First-principles data

PBEsol predicts that a (11-20)-oriented surface of greenockite (CdS) (6.3-Å-thick slab) has an electron affinity (EA) of 3.97 eV. Measurements on CdS (P63mc) find an electron affinity of 4.8 eV (single crystal, photoemission). PBEsol predicts that the GaBAl2As2Sb2(010) surface (Cm) (6.0-Å-thick slab) has a workfunction of 5.07 eV. PBE gives the BaAg2TiSe4(010) surface (I222) (11.2-Å-thick slab) a theoretical energy gap of 0.70 eV. SevenNet-0 (machine-learned potential) gives GeWO5 (Pmc21) a Hill-averaged shear modulus GH of 24.75 GPa, a Hill Young's modulus EH of 59.61 GPa and a maximum zone-centre vibrational frequency of the computational cell of 944.7 1/cm.